DFT results

r2SCAN+U gives Tl6Co2Cl11 (No. 1) a density of 5.34 g/cm³.
r2SCAN predicts that Hf3Cu10Al3 (Pm-3m) has a volume of 14.0 Å³ per atom.
r2SCAN gives L12 UIn3 a volume of 24.8 Å³ per atom. Experimentally, it has a volume of 24.35 Å³/atom (diffraction).
HSE06+D3 gives Li4NbSe2Br3 (P-6m2) a net moment of 0.00 μB per atom.
PBE gives WBeB (P4/nmm) an energy of formation of -0.31 eV per atom.
PBE gives NaLiWO4 (Imma) a theoretical band gap of 4.87 eV.
r2SCAN gives PdBrF (P3m1) a theoretical band gap of 1.09 eV.
r2SCAN predicts that Na2Al2As2O (No. 187) has a density of 3.26 g/cm³, an energy above competing phases of 60 meV/atom and a cohesive energy of 3.79 eV/atom.
r2SCAN gives MnAuZn (Pnma) a density of 11.30 g/cm³, a cohesive energy of 2.95 eV/atom and a states at Fermi level of 0.311 per eV per atom.
r2SCAN gives VCoAs2 (No. 164) a density of 7.17 g/cm³, an energy above competing phases of 21 meV/atom, a cohesive energy of 4.21 eV/atom and a states at Fermi level of 0.35 per eV per atom.
r2SCAN+rVV10 gives RbBH4 (No. 225) a net moment of 0.00 μB per atom.
r2SCAN predicts that Li7Si2O6(AsO4) (Pmn21) has an energy of formation of -2.47 eV per atom.
r2SCAN gives NaLiMn3S4 (P-42m) a net moment of 0.00 μB per atom.
r2SCAN+U+rVV10 gives LiMnRuBr6 (No. 149) a theoretical band gap of a free layer of 0.35 eV.
r2SCAN gives RbRuBrF5 (P21/m) a volume of 19.7 Å³ per atom.
PBE predicts that ZrBH (No. 194) has a bulk modulus of 185 GPa.
PBE gives Lu3Ir2Ge3 (No. 63) a theoretical band gap of 0.00 eV.
PBE gives CoCrO3 (No. 148) a largest atomic moment of 2.10 μB, a magnetisation of 0.00 T and a lead of parallel spins over the best other order of -119.6 meV per magnetic atom.
HSE06 gives Lu2Hf4O11 (No. 8) an energy of formation of -3.66 eV per atom.
r2SCAN+rVV10 predicts that Cs4BiBr3 (No. 12) has a theoretical band gap of 0.57 eV.
r2SCAN predicts that NaLi2GdBi2 (P-3m1) has a largest atomic moment of 7.08 μB, a magnetisation of 0.00 T and a lead of parallel spins over the best other order of -3 meV per magnetic atom.
PBE gives BP (No. 194) a net moment of 0.00 μB per atom.
r2SCAN+rVV10 predicts that calcite-type FeBO3 (No. 167) has a largest altermagnetic splitting of 0.39 eV, a mean altermagnetic splitting of 0.067 eV and a lead of the best altermagnetic order over the best other of 76.8 meV per magnetic atom.
r2SCAN+rVV10 predicts that Li2HfN2 (No. 164) has a density of 7.46 g/cm³, an energy above competing phases of -112 meV/atom and a cohesive energy of 5.30 eV/atom.